Computed values

compound  symmetry  case  theory  remark  result  experiment
zinc-blende cadmium(II) selenide  -  (110) face, 4.3 Å thick layer  DFT-PBEsol  -  VBM depth below vacuum 5.73 eV  CdSe (phase not stated): ionisation energy = 6.62 eV (single crystal, (110) face, 1x1 surface)
Sn3GeSi2  Imm2, #44  (010) face, H-capped slab of thickness 8.6 Å  PBE+D3(BJ)  -  E_vac − E_CBM 4.07 eV  -
CuP2 (copper diphosphide)  P2_1/c, #14  zinc-on-copper substitution, site fraction 1/8  DFT-PBEsol  -  computed widest gap in the density of states around EF 0.695 eV; computed ε(lowest unoccupied) − ε(highest occupied) 0.000 eV  undoped CuP2 (P21/c): band gap = 1.55 eV (optical absorption edge at room temperature)
zinc-blende boron monophosphide  F-43m, #216  (110) face, 16.1 Å thick layer  HSE06@PBE  -  VBM depth below vacuum 5.92 eV  -
SnGeSeTe  R3m, #160  (11-20) face, 8.4 Å thick layer  revPBE  -  E_vac − E_CBM 3.70 eV  -
Cs2PdI6  I4/mmm, #139  (100) face, 13.8 Å thick layer  HSE06@PBE  -  computed Eg (direct) 1.467 eV  -
Ta2NbGe6  C222, #21  (001) face, 20.4 Å thick layer  MACE-MPA-0 (machine-learned potential)  -  specific surface energy 1.45 J/m2  -
WO2 (tungsten(IV) oxide)  -  phosphorus-on-oxygen substitution in a sheet, x_P = 4.17%  DFT-r2SCAN  -  thickness d from the bottommost to the topmost atom 3.056 angstrom; doped-site bond distance d_avg, averaged over the 3 nearest neighbours 2.412 angstrom; areal strain based on area per atom 1.486 %  -
alpha-anhydrous cadmium sulfate  Pmn2_1, #31  (100) face, 9.9 Å thick layer  HSE06@PBE  -  computed bandgap 4.61 eV  -
β-trisilicon tetranitride  P6_3/m, #176  neutral nitrogen-site vacancy (site 2 of 2), Si-rich limit, 28-atom supercell  WC  doubtful: it includes the strain energy of another functional's geometry  formation energy 3.68 eV  -
V3Al3Bi2Sb  C2, #5  -  PET-OMat-S (machine-learned potential)  -  bulk modulus 100 GPa  -
Ni2CuInSb  P3m1  neutral In-on-Sb antisite, 30-atom cell, from the pure elements  DFT (LDA)  doubtful: it includes the strain energy of another functional's geometry  formation energy 0.08 eV  -
HfVO4  P21  (001) surface, 5.0 Å film  DFT-HSE06  -  E_vac − E_CBM 2.55 eV  -
RhCoNiAl3  Immm, #71  -  DFT-PBEsol  -  magnetization M 0.09 Bohr magnetons per atom  -
ordered Ge0.5Si0.5O2  P-42_1m, #113  (100) face, 6.5 Å thick layer  DFT-PBE  -  VBM depth below vacuum 8.37 eV  -
In5AlP6  Pm, #6  -  PET-OMat-S (machine-learned potential)  -  G_VRH 33.10 GPa; Hill Young's modulus EH 84.31 GPa; maximum zone-centre vibrational frequency of the computational cell 400.6 cm-1; Hill-averaged Poisson ratio 0.274; empirically predicted hardness HV 4.997 GPa; longitudinal sound speed in the polycrystalline material 4.976 km/s  -
B2 FeRh  Pm-3m  (110) surface, 10.5 Å film  DFT-PBEsol  -  DOS spin polarization near EF -59.54 %; largest single-site spin moment (m_max) 3.234 Bohr magnetons  -
Cu2CdSiSe4  I-4  In substituting for Cd, 1 in 4  DFT-PBEsol  -  substitutional energy 0.98 eV  -
InGaScAlO6  Cm, #8  -  DFT-PBE  -  computed bandgap 2.75 eV  -
zinc-blende aluminum monophosphide  F-43m, #216  -  DFT (LDA)  -  volume per atom 20.2 A^3/atom  -
HfZrTi2O8  Amm2, #38  -  DFT-PBE  doubtful: it includes the strain energy of another functional's geometry  mixing energy relative to HfZr3O8 and HfTi3O8 in the Amm2 structure 59.62 meV atom⁻¹  -
sphalerite-type cadmium(II) telluride  -  (110) face, 9.2 Å thick layer  PBEsol+D3  -  computed bandgap 1.62 eV  bulk CdTe (F-43m): band gap = 1.5 eV (bulk)
zinc-blende copper monobromide  -  (110) face, 11.8 Å thick layer  PW91  doubtful: the cells may differ in a second way, such as a distortion that only some of them made, so their differences needn't come from the stated change  VBM depth below vacuum 5.44 eV  -
Pb3CdTe4  R-3m  -  MACE-MPA-0 (machine-learned potential)  -  E_f -0.40 eV/atom  -